Simulation summary

In experiments on TiO2 (P42/mnm), the volume is 10.41 Å³/atom (diffraction). According to HSE, hollandite TiO2 (space group I4/m) has an atomic volume of 12.7 Å3/atom. At the GGA-PBE level, V$_3$B$_2$S$_2$ (space group P$\bar{3}$m1, #164) shows an atomic volume of 10.8 Å3/atom. At the r²SCAN+rVV10 level, PbMn$_2$GeO$_6$ (space group R3, #146) shows an atomic volume of 11.4 Å3/atom. At the r²SCAN+U level, NaNi$_2$O$_4$ (space group Imma, #74) shows an atomic volume of 10.3 Å3/atom. At the r²SCAN level, BaRh3Pb2 (space group P6/mmm) shows an atomic volume of 22.7 Å3/atom. Measurements on KSnAs (P63mc) find a volume of 31.21 Å³/atom (diffraction). According to r²SCAN+rVV10, KSnAs (space group P6$_3$mc, #186) has an atomic volume of 31.0 Å3/atom. At the GGA-PBE level, KMnCrS4 (space group P21/m) shows an atomic volume of 22.3 Å3/atom. According to r²SCAN+rVV10, RbBe$_2$CN$_3$ (space group Pmma, #51) has an atomic volume of 13.8 Å3/atom.